Calculated properties

compound	symmetry	system	method	remark	result	observed
Mg2SSe	I-42d	-	HISS	-	calculated smallest direct gap 4.446 eV	-
cerium aluminum germanide (CeAl$_{2}$Ge$_{2}$)	P$\bar{3}$m1, trigonal	(10$\bar{1}$1) face, d$_{slab}$ = 9.7 Å	LDA	-	total magnetic moment per atom 0.2 μB per atom	-
cubic spinel cupric chromite	-	neutral point defect Cu$_{\mathrm{Cr}}$, supercell size: 28 atoms	r2SCAN	doubtful	average outward displacement of the defect's nearest neighbors 0.077 Å; greatest distance moved by any host atom 0.104 Å	-
BeZnMg6S8	Amm2	-	SG4	-	highest zone-center phonon frequency of the computed cell 491.7 cm⁻¹; enthalpy of mixing ΔH$_{mix}$ from the I$\bar{4}$2m end members BeMg$_{3}$S$_{4}$ and ZnMg$_{3}$S$_{4}$ 4.612 meV atom⁻¹	-
B2 IrAl	Pm-3m	Bi substituting for Al, 1 in 16	r2SCAN	-	length of lattice vector a 3.030 Å; mean distance between the dopant and its 8 nearest neighbours 2.728 Å; ΔV$_{atom}$/V$_{atom}$ 3.678 %	-
Ti$_{4}$GeC$_{2}$Bi	P$\bar{6}$m2, hexagonal	neutral point defect Ti$_{\mathrm{Bi}}$, supercell size: 32 atoms	PBEsol	-	electronic density of states near the Fermi level (within about 0.4 eV) 0.610 states/eV per atom	-
ScSbNi2O6	R3	-	HSE06	-	calculated widest DOS gap near the Fermi level E$_{F}$ 4.411 eV; calculated E$_{gap}$ (HOMO-LUMO) 4.411 eV; maximum local spin moment 1.699 μB	ordered moment = 1.87 μB (trigonal corundum-related Ni3TeO6 type, for Ni, 1.7 K, neutron powder diffraction)
zirconium sulfide (Zr$_{2}$S$_{3}$)	R$\bar{3}$, rhombohedral	point defect Hf$_{\mathrm{Zr}}$ (site 2 of 3), 1 in every 16 substituted	r2SCAN	-	substitution energy E$_{sub}$ 0.2 eV	-
cadmium zinc selenide (Cd$_{2}$ZnSe$_{3}$)	P3m1, trigonal	-	HSE06	-	length of lattice vector a 4.233 Å; unit-cell edge length c 10.44 Å; D$_{calc}$ 5.403 g/cc; nearest-neighbor distance averaged over all atoms 2.562 Å; minimum interatomic distance 2.463 Å	-
TiNb$_{2}$Cu intermetallic	P4mm, tetragonal	(110) face, d$_{slab}$ = 6.9 Å	HSE06	-	electronic density of states near the Fermi level (within about 0.2 eV) 0.732 states/eV per atom	-
scandium oxide (Sc$_{6}$O$_{5}$)	C2/m, monoclinic	(010) face, d$_{slab}$ = 14.1 Å	mTASK	-	electronic density of states near the Fermi level (within about 0.2 eV) 0.462 states/eV per atom	-
pyrite-type GeN2	Pa-3	-	LDA	doubtful: it includes the strain energy of another functional's geometry	formation energy per atom -0.2 eV atom⁻¹	-